Computed values

ScInZr2O4 (Cmmm) was studied in DFT (PBEsol) (remark: without LO-TO splitting), where its highest Γ-point phonon frequency equals 565 1/cm. Within SCAN+rVV10, trigonal Pt9Al2Ga (No. 164) is found to have an atomic volume of 14 Å³/atom. Within DFT (PBEsol), rhombohedral Na3AuC4N4 (No. 161) is found to have a heat of formation of 0.0 eV atom⁻¹. tetragonal Rb2CrF5 (No. 123) (+1.5% biaxial strain in the (001) plane) was studied in hybrid DFT (HSE06), where its atomic volume equals 20 Å³/atom. Measurements on unstrained Rb2CrF5 (Pnma) find a volume of 16.11 Å³/atom (diffraction). Within DFT (r2SCAN), tetragonal HfTiMoCu (No. 99) is found to have a heat of formation of -0.1 eV atom⁻¹. Mg2Pd3In (R-3m) was studied in HSEsol, where its lowest optical phonon frequency at Γ (imaginary shown as negative) equals -34.59 1/cm. Within GFN1-xTB (tight binding), monoclinic ordered Ge0.25Si0.75 (No. 10) is found to have an atomic volume of 23 Å³/atom. Sc2CuIn (P4/mmm) was studied in DFT (PBEsol), where its DOS near EF (about ±0.2 eV) equals 0.833 states/eV per atom, its ⟨vF⟩ equals 2.989 10⁵ m/s, its modulus of rigidity (Hill average) equals 42.46 GPa, its Hill-averaged Young's modulus equals 109.2 GPa, its c11 equals 123.9 GPa and its c12 equals 60.46 GPa. Within DFT (PBEsol), KBr3 (P-1) is found to have a lowest optical phonon frequency at Γ (imaginary shown as negative) of 22.46 1/cm. Within DFT (r2SCAN), half-Heusler NbIrGe (No. 216) (-3% uniaxial strain along [111]) is found to have a unit-cell edge length a of 5.964 Å, a density ρ of 11.21 g/cm3, an average nearest-neighbour interatomic distance of 2.543 Å, a shortest Ge–neighbor distance in the first coordination shell of 2.545 Å, a longest Ge bond length in the first coordination shell of 2.595 Å and an average strain perpendicular to the loading direction of 0.893 %. Within PET-MAD-S 1.6 (machine-learned potential), rhombohedral Ga2Al2PBi3 (No. 160) is found to have a heat of formation of 0.0 eV atom⁻¹. Within DFT (r2SCAN), CaIn2O4 (Fd-3m) (-2.4% biaxial strain in the (001) plane) is found to have an elastic strain energy of 6.085 meV/atom and an avg. in-plane stress (+ = tension) of -2.917 GPa. Within DFT (PBEsol), ScHf4Cu (P4/mmm) is found to have an electron-phonon resistivity at 300 K of 86 μΩ·cm. orthorhombic NbB (No. 62) was studied in DFT (r2SCAN) (remark: without LO-TO splitting), where its highest Γ-point phonon frequency equals 636 1/cm. Ag2CdZrTe4 (I-42m) was studied in DFT (PBEsol) (remark: without LO-TO splitting), where its highest Γ-point phonon frequency equals 217 1/cm. Within BLYP, trigonal SrCoO6I (No. 149) (on the lattice of SrRhO6I) is found to have a lowest optical phonon frequency at Γ (imaginary shown as negative) of 103.9 1/cm.